How well do first-principles methods describe Th3P4 (I-43d)?

### Lattice constant a
| source | value | notes |
|---|---|---|
| r2SCAN | 8.675 Å | calculated |
| experiment | 8.62 Å | Th3P4 type |
| experiment | 8.618 Å | Th3P4 type |

### Band gap
| source | value | notes |
|---|---|---|
| HSE06 | 0.65 eV | calculated |
| r2SCAN+rVV10 | 0.49 eV | calculated |
| HSE06 with spin-orbit coupling | 0.55 eV | calculated |
| r2SCAN | 0.53 eV | calculated |
| TASK | 0.79 eV | calculated |
| experiment | 0.43 eV | Th3P4 type |
| experiment | 0.44 eV | experimental value quoted from Schoenes et al. |

### Bulk modulus
| source | value | notes |
|---|---|---|
| r2SCAN | 111 GPa | calculated |
| experiment | 126 GPa | - |

### Volume
| source | value | notes |
|---|---|---|
| HSE06 | 22.89 Å³/atom | calculated |
| r2SCAN | 23.31 Å³/atom | calculated |
| r2SCAN+rVV10 | 23.09 Å³/atom | calculated |
| experiment | 22.85 Å³/atom | diffraction |
| experiment | 22.72 Å³/atom | diffraction |

### Formation energy
| source | value | notes |
|---|---|---|
| r2SCAN | -1.63 eV/atom | calculated |
| HSE06 | -1.642 eV/atom | calculated |
| r2SCAN+rVV10 | -1.638 eV/atom | calculated |
| experiment | -1195.1 kJ/mol, or -1.7695 eV/atom | formation enthalpy, 298 K, relative to white phosphorus |
| experiment | -1140.2 kJ/mol, or -1.6882 eV/atom | formation enthalpy, 298 K |
| experiment | -273 kcal/mol, or -1.691 eV/atom | formation enthalpy, single crystal, 298 K |

### Density
| source | value | notes |
|---|---|---|
| HSE06 | 8.49 g/cm³ | calculated |
| r2SCAN | 8.35 g/cm³ | calculated |
| r2SCAN+rVV10 | 8.41 g/cm³ | calculated |
| experiment | 8.506 g/cm³ | X-ray |
| experiment | 8.44 g/cm³ | cubic, 298 K |
| experiment | 8.56 g/cm³ | - |